Computed values

crystal; space group; functional; cell volume per atom [A^3/atom]; experimental value
Ge3SnSi2N8; Pm; rev-vdW-DF2; 12.7; -
InGaP2 (indium gallium phosphide); Pmc21; GFN1-xTB (tight binding); 24.1; -
In; Im-3m; r2SCAN meta-GGA; 26.6; In (I4/mmm): volume 26.02 Å³/atom (diffraction)
CaCrO4; I41/amd; r²SCAN+rVV10; 13.4; volume 13.89 Å³/atom (diffraction)
Ru2GaP; P21; PET-MAD-S 1.6 (machine-learned potential); 13.8; -
HfWV2O8 (hafnium tungsten vanadium oxide); Pmmm; DFT-LDA; 10.6; -
Zn2Sn2As3P; C2; DFT (PBEsol); 24.3; -
lithium fluoride (LiF); Fm-3m; DFT (PBEsol); 8.0; volume 8.17 Å³/atom (diffraction)
InGaS2; R3m; PBE+D3(BJ); 23.7; -
tetragonal Heusler FeRh2Sb; -; DFT (PBE); 15.1; -
BiSbSeTe2; R3m; PET-OMat-S+D3(BJ) (machine-learned potential); 30.6; -
CdZnS2 (cadmium zinc sulfide); P-4m2; DFT (PBE); 23.0; -